Simulation summary

We ran r2SCAN+D4 on tetragonal LaCuOSe (lanthanum copper oxyselenide) [P4/nmm, No. 129] and found that its minimum optical phonon frequency ω_min at the Γ point (imaginary modes negative) is 44.66 cm⁻¹, its ⟨ε∞⟩ is 7.164 and its static refractive index n(0) averaged over directions is 2.676. When monoclinic Sn4SeS3 [Cm, No. 8] (ordered Cm structure with 40% unlike-atom pairs) is calculated with GW (G0W0 from HSE06), the theoretical VBM–CBM gap is 0.66 eV. When SnS0.75Se0.25 (alloy, orthorhombic, Pnma) is measured, the smallest direct gap is 1.2 eV (film, UV-Vis transmission). When orthorhombic Rb2CsNbO4 [Ama2, No. 40] is calculated with r²SCAN, the mean atomic volume is 25.5 Å³ per atom. When orthorhombic V5AlC2 [Immm, No. 71] is calculated with r²SCAN, the lattice parameter a is 3.057 Å, the unit cell dimension b is 5.414 Å, the c-axis length is 11.05 Å, the calculated density is 5.551 g cm⁻³ and the average nearest-neighbor distance ⟨dNN⟩ is 2.167 Å. When monoclinic ZrTi3Co2Ni2Ge4 [Pm, No. 6] is calculated with r²SCAN, the mean density of states in a window of roughly ±0.4 eV centred on EF is 0.688 states/eV per atom. We ran N12 on rhombohedral Y5Ti3N8 [R-3m, No. 166] (uniaxial strain ε = -1.6% along [1-100]) and found that its mean density of states in a window of roughly ±0.4 eV centred on EF is 0.275 states/eV per atom, its strain energy is 3.423 meV atom⁻¹ and its applied uniaxial stress (σ > 0 for tension) is -5.543 GPa. We ran MACE-MPA-0+D3(BJ) (machine-learned potential) on cubic CO2 (carbon dioxide) [Pa-3, No. 205] and found that its formation energy is -1.52 eV atom⁻¹. We ran r²SCAN on monoclinic Sc4SbTe3 [P2/c, No. 13] (remark: doubtful: it includes the strain energy of another functional's geometry) and found that its energy relative to the ordered I4/mmm structure is -0.909 meV atom⁻¹.